First-principles data

We ran PBE on Mg2Sc7Li in P-6m2 and found that its volume is 24.3 Å³ per atom. We ran r2SCAN on Au2BaO4 in I41/a and found that its magnetic moment is 0.00 μB per atom. When PtCoF6 in R-3 is calculated with r2SCAN+U fit to orders, mean field, the mean-field Curie temperature by the fit to orders is 11 K. We ran r2SCAN on Li4TeO5 in P-1 and found that its energy to give off O2 is 4.01 eV per molecule and its mass that the first step gives off as O2 is 3.4 %. We ran r2SCAN+U on Li3Co2SbO6 in Fddd and found that its density is 5.12 g/cm³ and its energy above competing phases is -24 meV/atom. When BiPbBa3Cs in Pmc21 is calculated with r2SCAN+rVV10, the shear modulus is 9 GPa and the Young's modulus is 22 GPa. We ran HSEsol on Cu3Cs3Sb2 in P-3m1 and found that its calculated least direct gap is 2.24 eV, its density is 4.21 g/cm³ and its energy above competing phases is 60 meV/atom. We ran PBE on zinc-blende LiI and found that its magnetic moment is 0.00 μB per atom. We ran HSE06 on Bi2Au2AgK3 in Pm and found that its calculated least direct gap is 0.69 eV. When SrAl2 in Imma is calculated with r2SCAN, the shear modulus is 37 GPa and the Young's modulus is 88 GPa. When Mg2Ru3TaO12 in I41md is calculated with r2SCAN, the density is 6.15 g/cm³, the energy above competing phases is 60 meV/atom and the cohesive energy is 5.45 eV/atom. When RbPO3 in Cmcm is calculated with r2SCAN, the formation energy is -2.38 eV per atom. As measured, RbPO3 (P21/c) has a formation enthalpy of -1237 kJ/mol (298.15 K, National Bureau of Standards evaluation of decomposition pressures). We ran r2SCAN+U on FeCoCsO4 in I-4 and found that its formation energy is -1.41 eV per atom. We ran r2SCAN+U on MnCo2CaO6 in Cmcm and found that its volume is 11.3 Å³ per atom. When BaBeAsH in P4/nmm is calculated with HSE06, the calculated least direct gap is 1.54 eV. When Mn2TeO6 in P21212 is calculated with r2SCAN+U, the density is 5.64 g/cm³ and the energy above competing phases is 20 meV/atom. Experimentally, Mn2TeO6 (trirutile, P42/mnm) has a density of 5.72 g/cm³ (powder, X-ray density).